Volume, by material and method

BaMo2O4(PO4)2 (P21/c)
- calculated, DFT-r2SCAN: 13.5 Å³/atom
- expt.: 13.28 Å³/atom (diffraction)

ε-TaN (P-62m)
- calculated, PET-OMAD-S (machine-learned potential): 11.25 Å³/atom
- calculated, SG4: 11.22 Å³/atom
- calculated, DFT (LDA): 11 Å³/atom
- calculated, revTPSS: 11.32 Å³/atom
- calculated, DFT-PBEsol: 11.24 Å³/atom
- expt.: 11.34 Å³/atom (diffraction)

C6H4IN3 (P21/c)
- calculated, r²SCAN+rVV10: 11.71 Å³/atom
- expt.: 12.13 Å³/atom (120 K, diffraction)

Ca4GaNbO8 (P21/c)
- calculated, DFT-r2SCAN: 13.37 Å³/atom
- expt.: 13.39 Å³/atom (298 K, diffraction)